DFT results

Calculations on rhombohedral Ge$_5$Si$_3$ (space group R3m) (+0.75% axial strain in the [0001] direction) with GFN1-xTB (tight binding) yield a calculated band gap of 0.28 eV.

With DFT-PBE, we obtain for rhombohedral Al$_2$PAs (space group R3m) (-1.5% axial strain in the [0001] direction) a lattice constant a of 3.984 Å, a lattice constant c of 19.16 Å, a density of 3.023 g/cm³, a mean distance to the nearest neighbour of 2.399 Å, a shortest distance from Al to its first shell of neighbours of 2.368 Å and a longest distance from Al to its first shell of neighbours of 2.457 Å.

With DFT-PBEsol, we obtain for trigonal Zn$_6$S$_5$Se (space group P3m1) a lowest optical phonon at the zone centre (negative if imaginary) of 38.72 cm⁻¹, a mean electronic relative permittivity of 6.254 and a long-wavelength refractive index (mean over directions) of 2.501.

Calculations on CoP (space group Fm-3m) with DFT-PBEsol yield a volume of 12.0 Å³ per atom. In the lab, CoP (Pnma) shows a volume of 11.66 Å³/atom (diffraction).

Calculations on orthorhombic strontium tin sulfide (Sr$_2$SnS$_4$) (space group Ama2) with DFT-PBEsol yield a hole mass (harmonic mean over directions) of 1.385 m_e.

With DFT-PBE, we obtain for monoclinic Sc$_2$GeSiO$_7$ (space group Cm) (+4.5% [010]/[001] shear strain) an energy relative to the unstrained cell of 5.816 meV/atom and a shear stress of 3.323 GPa.

Calculations on monoclinic yttrium scandium indium nitride (Y$_6$ScInN$_8$) (space group C2/m) (+2.25% axial strain in the [001] direction) with DFT-PBE yield a volume of 14.3 Å³ per atom.

Calculations on K2AgGaF6 (space group Fm-3m) (on the lattice of K2AgInF6) with DFT-PBEsol yield a lowest optical phonon at the zone centre (negative if imaginary) of -61.10 cm⁻¹.

Calculations on tetragonal SnSi$_2$Ge$_3$ (space group I$\bar{4}$m2) (biaxially strained by -1.5% in the (001) plane) with GFN1-xTB (tight binding) yield a volume of 24.2 Å³ per atom.

With DFT-PBE, we obtain for NdFe4C4 (space group P4_2/n, tetragonal) a formation energy of 0.06 eV per atom.

With GFN1-xTB (tight binding), we obtain for zinc-blende GeC (space group F-43m) (-1% biaxial strain in the (001) plane) an energy relative to the unstrained cell of 2.271 meV/atom and a mean in-plane stress, positive in tension of -2.970 GPa.

With DFT-PBE, we obtain for Cu6PAs (space group P4/mmm) a formation energy of 0.02 eV per atom.

With DFT-PBEsol, we obtain for beta-Sn (space group I4$_1$/amd) (remark: without LO-TO splitting) a highest zone-center phonon of 132 cm⁻¹. When Sn (I41/amd) is measured, the highest zone-centre phonon is 125.1 cm⁻¹ (beta-Sn, body-centred tetragonal, 300 K, Raman scattering).

Calculations on trigonal cadmium zinc sulfide (CdZn$_7$S$_8$) (space group P3m1) with DFT-r2SCAN yield a calculated smallest direct gap of 2.159 eV.

Calculations on trigonal yttrium indium aluminum nitride (YInAlN$_3$) (space group P3m1) with DFT-r2SCAN yield a volume of 11.8 Å³ per atom.

With WC, we obtain for rhombohedral cobalt indium oxide (Co$_3$InO$_6$) (space group R3) a calculated band gap of 0.45 eV.

Calculations on a 2D slab of GeSc$_2$Se$_4$ (+1.5% equibiaxial in-plane strain) with rev-vdW-DF2 (remark: doubtful) yield an ionization energy of 5.17 eV.

With DFT-PBEsol, we obtain for orthorhombic Hf-Zr-W-Cr compound HfZrW$_2$Cr$_2$ (space group Imm2) a density of states within about 0.2 eV of the Fermi level of 0.539 states/eV per atom.

Calculations on MgFeF4 (space group Cmmm) (-0.75% uniaxial strain along [001]) with PBE+U yield a magnetic moment of 0.67 μB per atom.

Calculations on trigonal SiGe (space group P3m1) with PET-OMAD-S (machine-learned potential) (remark: without LO-TO splitting) yield a highest zone-center phonon of 460 cm⁻¹. As measured, Si0.5Ge0.5 (diamond-type random alloy, Fd-3m) has a highest zone-centre phonon of 490 cm⁻¹ (film, 300 K, Raman scattering).

With PBE+U, we obtain for monoclinic sodium titanium chromium oxide (Na$_4$TiCrO$_6$) (space group C2/c) a formation energy of -2.37 eV per atom.

Calculations on orthorhombic Nb-W-Mo compound NbWMo$_5$ (space group Fmm2) (+1.6% axial strain in the [001] direction) with PET-OMAD-S (machine-learned potential) yield a volume of 15.7 Å³ per atom.

Calculations on rhombohedral Pt-Cu compound Pt$_2$Cu$_3$ (space group R$\bar{3}$m) with DFT-PBEsol yield a density of states within about 0.2 eV of the Fermi level of 0.480 states/eV per atom.

Calculations on Nb (space group Fm-3m) with EAM (force field) yield a volume of 18.0 Å³ per atom. Measurements on Nb (Im-3m) find a volume of 17.98 Å³/atom (diffraction).